Simulation summary

TiFe2Al in P4/mmm, No. 123 by PBEsol -> mean atomic volume 11.9 Å³/atom
HfTi4N5 in Immm, +0.5% uniaxial strain along [010] by GFN1-xTB (tight binding) -> mean atomic volume 9.4 Å³/atom
Ta7In in Cmmm, No. 65, at 9 GPa by PBEsol -> mean atomic volume 17.2 Å³/atom
Cd2Al2SiGeO8F2 in C2, No. 5, -2.4% uniaxial strain along [010] by PBEsol -> mean atomic volume 10.9 Å³/atom
In3GaSe3S in Cm, No. 8, -2% biaxial strain in the (100) plane by HSE06+D3 -> mean atomic volume 27.3 Å³/atom
Pb4S3 in R-3m by LDA -> mean atomic volume 25.1 Å³/atom
Fe4Si3Ge3 in C222, +1.5% uniaxial strain along [001] by CHGNet 0.3.0+D3(BJ) (machine-learned potential) -> mean atomic volume 12.6 Å³/atom
C22F14 in C2/m, No. 12, at 4 GPa by r2SCAN+rVV10 -> mean atomic volume 10.3 Å³/atom; vs observed: C22F14 (C2/m) at ambient pressure: volume 12.50 Å³/atom (diffraction)
gamma′-Ni3Al in Pm-3m, +1.6% uniaxial strain along [111] by EAM (force field) -> mean atomic volume 11.1 Å³/atom
IrPd2 in I4/mmm by revTPSS -> mean atomic volume 14.4 Å³/atom
Ti4AlSn in P-6m2, No. 187 by vdW-DF3-opt1 -> mean atomic volume 17.1 Å³/atom
MgMnTeO6 in P312, No. 149, at 2 GPa by PET-OMat-S (machine-learned potential) (remark: not the ground state) -> mean atomic volume 11.0 Å³/atom
V4Mn in I4/m, No. 87 by OFR2 -> mean atomic volume 12.4 Å³/atom
TiSn3S7Te in P3m1, No. 156, +2.4% uniaxial strain along [11-20] by rev-vdW-DF2 -> mean atomic volume 23.3 Å³/atom
Pd5Zn3 in Cmmm, No. 65, -3% biaxial strain in the (010) plane by PET-MAD-S 1.6 (machine-learned potential) -> mean atomic volume 13.8 Å³/atom
hexagonal GdPdAl by MACE-MPA-0 (machine-learned potential) -> mean atomic volume 20.7 Å³/atom
Y3Ir3Sn in Cmcm by MACE-MPA-0 (machine-learned potential) -> mean atomic volume 22.0 Å³/atom
In4CuO7 in C2/m, No. 12, at 16 GPa by PET-OMat-S (machine-learned potential) -> mean atomic volume 11.3 Å³/atom
Sr3Mg2Cu2As4 in P-3m1, No. 164 by PET-OMat-S+D3(BJ) (machine-learned potential) -> mean atomic volume 22.8 Å³/atom
RhCu5 in C2/m by PET-OMat-S (machine-learned potential) -> mean atomic volume 12.3 Å³/atom
YCu2O4 in I41/a, No. 88 by r2SCAN -> mean atomic volume 10.9 Å³/atom
CoGe2 in Cmce, -1% uniaxial strain along [100] by PBEsol -> mean atomic volume 14.0 Å³/atom
GeSe2 in I-42d, No. 122, +0.8% biaxial strain in the (001) plane by r2SCAN -> mean atomic volume 28.4 Å³/atom
RuAl3 in P63/mmc, No. 194 by PBEsol -> mean atomic volume 15.2 Å³/atom